{"compound": "Ni-Au compound Ni3Au4", "space_group": "I4/mmm", "system": "uniaxially strained by +1.2% along [100]", "method": "EAM (force field)", "volume [Å³/atom]": 14}
{"compound": "CdHg4Se5 (cadmium mercury selenide)", "space_group": "I-4", "system": "-4.5% equibiaxial strain in (001), other strain components zero", "method": "DFT (r2SCAN)", "mean distance to the nearest neighbour [Å]": 2.590, "shortest distance from Se to its first shell of neighbours [Å]": 2.580, "longest distance from Se to its first shell of neighbours [Å]": 2.604}
{"compound": "Ba-Cu-Zn compound BaCuZn3", "space_group": "Pm-3m", "method": "DFT (r2SCAN)", "energy of formation [eV/atom]": -0.1}
{"compound": "BaVI4 (barium vanadium iodide)", "space_group": "P2/m", "system": "120° spin spiral", "method": "rev-vdW-DF2", "net moment [μB/atom]": 0.0}
{"compound": "In-Fe-Ir compound InFeIr2", "space_group": "Fm-3m", "method": "PET-OMat-S (machine-learned potential)", "shear modulus (Hill average) [GPa]": 51.39, "Young's modulus (Hill average) [GPa]": 142.2, "elastic constant C11 [GPa]": 232.8, "elastic constant C12 [GPa]": 188.4, "elastic constant C44 [GPa]": 89.10, "Poisson's ratio (Hill average)": 0.383}
{"compound": "cadmium dibromide", "system": "two-dimensional crystal", "method": "hybrid DFT (HSE06)", "ionization energy [eV]": 8.0}
{"compound": "La4AsPTe2", "space_group": "Pmm2", "system": "-3% biaxial strain in the (001) plane, other dimensions held", "method": "optB88-vdW", "density of states within about 0.2 eV of the Fermi level [states/eV per atom]": 0.294}
{"compound": "Au-In-Bi compound Au2InBi3", "space_group": "Amm2", "method": "SOGGA", "remark": "doubtful: it includes the strain energy of another functional's geometry", "energy of formation [eV/atom]": 0.0}
{"compound": "Pd-Sn compound Pd3Sn", "space_group": "Fm-3m", "method": "r2SCAN-L", "volume [Å³/atom]": 16, "experimental value": "Pd3Sn (Pm-3m): volume 15.71 Å³/atom (diffraction)"}
{"compound": "BaSr2CaS4 (barium strontium calcium sulfide)", "space_group": "Cmmm", "system": "-1% biaxial strain parallel to (001)", "method": "hybrid DFT (HSE06)", "volume [Å³/atom]": 27}
{"compound": "Co-Ni-In compound Co2NiIn2", "space_group": "R3m", "method": "DFT (r2SCAN)", "bulk modulus [GPa]": 117}
{"compound": "SrMg2SnGe (strontium magnesium tin germanide)", "space_group": "I4mm", "method": "PET-MAD-S 1.6 (machine-learned potential)", "volume [Å³/atom]": 26}
{"compound": "BaCaPbSe4Sr", "space_group": "P-1", "system": "P2/m site ordering", "method": "hybrid DFT (HSE06)", "lattice constant a [Å]": 7.669, "lattice constant b [Å]": 4.432, "lattice constant c [Å]": 7.694, "density [g/cm³]": 5.306, "mean distance to the nearest neighbour [Å]": 3.106}
{"compound": "Ca2CdZnSe4 (calcium cadmium zinc selenide)", "space_group": "Pmm2", "method": "SevenNet-0 (machine-learned potential)", "energy relative to the I-42m order [meV/atom]": 5.323}
{"compound": "Li2LaYS4 (lithium lanthanum yttrium sulfide)", "space_group": "I-4m2", "system": "keeping the Li2YLuS4 lattice", "method": "DFT (r2SCAN)", "onset of strong absorption (10 per μm) [eV]": 3.114, "reflectance at 589 nm [%]": 20.64, "refractive index at 589 nm": 2.665, "extinction coefficient at 589 nm": 0.000, "refractive index at 193 nm": 2.450, "extinction coefficient at 193 nm": 1.314}
{"compound": "D1a MoNi4", "system": "uniaxially strained by +0.75% along [110]", "method": "SCAN+rVV10", "density of states within about 0.2 eV of the Fermi level [states/eV per atom]": 0.965}
{"compound": "V-Rh-Ni compound V2RhNi", "space_group": "P4/mmm", "method": "hybrid DFT (HSE06)", "energy of formation [eV/atom]": -0.2}
{"compound": "hcp elemental iron", "space_group": "P6_3/mmc", "method": "mBEEF", "density of states within about 0.2 eV of the Fermi level [states/eV per atom]": 1.135, "mean Fermi velocity [10⁵ m/s]": 3.751}
{"compound": "SrSc2HfO6", "space_group": "R-3", "method": "DFT-PBEsol", "remark": "doubtful", "hole mass (harmonic mean over directions) [m_e]": 2.764}
{"compound": "Ba3Ga2Ge2 (barium gallium germanide)", "space_group": "Immm", "system": "-2.4% biaxial strain parallel to (001)", "method": "DFT (r2SCAN)", "density of states within about 0.2 eV of the Fermi level [states/eV per atom]": 0.390, "energy relative to the unstrained cell [meV/atom]": 9.763, "mean in-plane stress, positive in tension [GPa]": -2.062}
{"compound": "C2H5N7O4", "space_group": "P2_1/c", "method": "r2SCAN+D3(BJ)", "remark": "without LO-TO splitting", "top optical phonon [cm-1]": 3427}
{"compound": "KB2AsO6", "space_group": "R-3", "method": "hybrid DFT (HSE06)", "calculated smallest direct gap [eV]": 6.031, "shear modulus (Hill average) [GPa]": 47.31, "Young's modulus (Hill average) [GPa]": 116.9, "elastic constant C11 [GPa]": 252.5, "elastic constant C12 [GPa]": 35.87, "elastic constant C13 [GPa]": 33.87}
{"compound": "Co2GePtSi", "space_group": "Amm2", "method": "PET-OMat-S (machine-learned potential)", "volume [Å³/atom]": 14}
{"compound": "CSi7", "space_group": "R-3m", "method": "vdW-DF2", "density of states within about 0.4 eV of the Fermi level [states/eV per atom]": 0.093}
{"compound": "CoPt2Ni5", "space_group": "I4/mmm", "method": "DFT (r2SCAN)", "density of states within about 0.2 eV of the Fermi level [states/eV per atom]": 0.996, "spin polarisation near the Fermi level [%]": -65.40, "largest spin moment on one atom [μB]": 2.111}
{"compound": "As2S2Te", "space_group": "R3m", "method": "rev-vdW-DF2", "energy of formation [eV/atom]": -0.1}
{"compound": "yttrium oxide iodide", "space_group": "P4/nmm", "method": "HSE06+D3(BJ)", "remark": "doubtful: it includes the strain energy of another functional's geometry", "energy of formation [eV/atom]": -3.1}
{"compound": "wurtzite zinc telluride", "space_group": "P6_3mc", "system": "+3% biaxial strain parallel to (11-20)", "method": "PBEsol+D3", "hole mass (harmonic mean over directions) [m_e]": 0.214, "energy relative to the unstrained cell [meV/atom]": 14.16, "mean in-plane stress, positive in tension [GPa]": 2.648, "experimental value": "unstrained ZnTe (zinc blende, F-43m): hole mass 0.6 m_e (single value)"}
{"compound": "NaSbSe2", "space_group": "R-3m", "method": "DFT-PBEsol", "shear modulus (Hill average) [GPa]": 23.07, "Young's modulus (Hill average) [GPa]": 57.92, "elastic constant C11 [GPa]": 81.58, "elastic constant C12 [GPa]": 23.47, "elastic constant C13 [GPa]": 24.40}
{"compound": "Zr-Fe-Rh-Tl compound ZrFeRhTl", "space_group": "F-43m", "method": "DFT (r2SCAN)", "density [g/cm³]": 11.49, "mean distance to the nearest neighbour [Å]": 2.773, "lattice constant a [Å]": 6.403, "mean distance from the Tl site to its 8 nearest neighbours [Å]": 2.773}
{"compound": "TaS", "space_group": "I41md", "method": "MACE-MPA-0 (machine-learned potential)", "bulk modulus [GPa]": 264}
{"compound": "AsHgSb", "space_group": "P3m1", "method": "DFT (r2SCAN)", "remark": "doubtful: it relaxed to a cell whose proportions differ from the given one's by over 8%; without LO-TO splitting", "top optical phonon [cm-1]": 197}